{"formula": "zincblende cadmium telluride (110)", "case": "t_film = 9.3 Å", "xc": "PW91", "CBM depth below vacuum [eV]": 3.8, "experiment": "CdTe (F-43m): electron affinity = 4.28 eV"}
{"formula": "Cd3 S2 Se1 (11-20)", "sg": "P3m1", "case": "t_film = 8.5 Å", "xc": "rev-vdW-DF2", "CBM depth below vacuum [eV]": 4.6}
{"formula": "Ga2O3 (gallium(III) oxide)", "case": "(0001) slab, slab thickness of about 9 Å", "xc": "HSE06@PBE", "CBM depth below vacuum [eV]": 3.6}
{"formula": "zincblende SiGe (110)", "case": "H-passivated thin film, t = 9.9 Å", "xc": "BLYP", "CBM depth below vacuum [eV]": 3.2}
{"formula": "Al1 As2 Ga1 (11-20)", "sg": "P3m1", "case": "t_film = 16.0 Å", "xc": "HSE06@PBE", "CBM depth below vacuum [eV]": 3.8}
{"formula": "Al1 In5 N6 (10-10)", "sg": "P31m", "case": "t_film = 5.2 Å", "xc": "PW91", "CBM depth below vacuum [eV]": 4.7}
{"formula": "Ga2Se3 (gallium(III) selenide)", "sg": "R-3c", "case": "(10-11) facet, t_film = 8.0 Å", "xc": "DFT (PBEsol)", "CBM depth below vacuum [eV]": 5.0}
{"formula": "Al3 Ga2 In1 Te6", "case": "2D sheet", "xc": "DFT (PBE)", "remark": "doubtful", "CBM depth below vacuum [eV]": 3.4}
{"formula": "Al1 Ga2 Sb3 (11-20)", "sg": "P3m1", "case": "t_film = 6.6 Å", "xc": "DFT-LDA", "CBM depth below vacuum [eV]": 4.7}
{"formula": "scheelite-type yttrium arsenate (001)", "sg": "I41/a", "case": "t_film = 8.4 Å", "xc": "DFT (PBEsol)", "CBM depth below vacuum [eV]": 3.7}
{"formula": "anatase-type zirconium dioxide (100)", "case": "t_film = 8.1 Å", "xc": "AM05", "CBM depth below vacuum [eV]": 3.0, "experiment": "ZrO2 (phase not stated): electron affinity = 2.4 eV"}
{"formula": "MgV2O6 (magnesium metavanadate)", "sg": "C2/m", "case": "(010) facet, t_film = 3.5 Å", "xc": "r2SCAN meta-GGA", "CBM depth below vacuum [eV]": 4.9}
{"formula": "cubic zinc sulphide (110)", "case": "t_film = 3.9 Å", "xc": "DFT (PBE)", "CBM depth below vacuum [eV]": 3.3, "experiment": "electron affinity = 3.8 eV ((110) face, photoemission ionisation energy minus band gap)"}
{"formula": "4H-SiC", "sg": "P63mc", "case": "(10-10) surface, 10.7 Å film, hydrogen-capped", "xc": "HSE06@PBE", "CBM depth below vacuum [eV]": 2.0}
{"formula": "Cd2 Te3 Zn1 (010)", "sg": "Imm2", "case": "t_film = 20.2 Å", "xc": "HSE06@PBE", "CBM depth below vacuum [eV]": 3.7}
{"formula": "GaGeTe (gallium germanium telluride)", "case": "2D sheet", "xc": "RPBE", "CBM depth below vacuum [eV]": 4.1}
{"formula": "Ba3 Ga1 N3", "case": "(0001) slab, thickness t ≈ 8 Å (ordered-cell indices), In substitution at the outermost Ga sites", "xc": "DFT (PBEsol)", "CBM depth below vacuum [eV]": 2.5}
{"formula": "SnSiGe2", "sg": "R3m", "case": "(11-20) surface, 4.1 Å film, hydrogen-capped", "xc": "DFT (PBE)", "CBM depth below vacuum [eV]": 2.9}
{"formula": "HfO2 (hafnia)", "sg": "Pca21", "case": "(100) facet, t_film = 7.8 Å", "xc": "DFT (PBEsol)", "CBM depth below vacuum [eV]": 3.3, "experiment": "HfO2 (phase not stated): electron affinity = 2.7 eV"}
{"formula": "SnO2 (tin dioxide)", "case": "(100) slab, slab thickness of about 11 Å", "xc": "DFT (PBEsol)", "CBM depth below vacuum [eV]": 6.5}
{"formula": "BN (boron nitride)", "case": "2D sheet", "xc": "DFT (PBEsol)", "CBM depth below vacuum [eV]": 1.2}
{"formula": "Cd2 Se1 Te1 (11-20)", "sg": "P3m1", "case": "t_film = 9.1 Å", "xc": "r2SCAN meta-GGA", "CBM depth below vacuum [eV]": 4.0}
{"formula": "CsI (cesium iodide)", "case": "(110) slab, about 10 Å thick, with thallium in place of the outermost cesium", "xc": "DFT-LDA", "CBM depth below vacuum [eV]": 4.0}
{"formula": "orthorhombic CsPbBr3", "sg": "Pnma", "case": "(010) surface, 4.5 Å film", "xc": "PBE+D3(BJ)", "CBM depth below vacuum [eV]": 2.3}